r2SCAN predicts that Hf2CAs (P63/mmc) has a mean atomic volume of 15.8 Å³ per atom.
rev-vdW-DF2 predicts that monoclinic InSSe (No. 14) has a mean atomic volume of 26.1 Å³ per atom.
r2SCAN+rVV10 gives tetragonal silver gallium telluride (AgGaTe₂) (No. 122) a mean atomic volume of 30.2 Å³ per atom. When AgGaTe2 (I-42d) is measured, the volume is 29.51 Å³/atom (diffraction).
HSE06 predicts that SrYCuTe3 (Cmcm) has a mean atomic volume of 29.9 Å³ per atom.
r2SCAN+rVV10 predicts that cubic Mo₃NZn₂ (No. 213) has a mean atomic volume of 12.8 Å³ per atom.
r2SCAN predicts that scheelite-type barium tungstate (No. 88) has a mean atomic volume of 16.8 Å³ per atom.
r2SCAN gives orthorhombic AlPd₂Sr (No. 59) a mean atomic volume of 22.1 Å³ per atom.
r2SCAN+rVV10 predicts that rhombohedral F₆MgPb (No. 148) has a mean atomic volume of 13.1 Å³ per atom. As measured, F6MgPb (R-3) has a volume of 13.88 Å³/atom (diffraction).
r2SCAN predicts that tetragonal ordered ZnTe₀.₂Se₀.₈ (No. 82) has a mean atomic volume of 23.8 Å³ per atom.
r2SCAN gives RhSn7W8O32 (C2) a mean atomic volume of 13.7 Å³ per atom.
r2SCAN predicts that Ca3Ni4Ge4N3 (I4/mmm) has a mean atomic volume of 14.7 Å³ per atom.
PBEsol predicts that orthorhombic Ga₅Pd₂Sc₅ (No. 71) has a mean atomic volume of 17.9 Å³ per atom.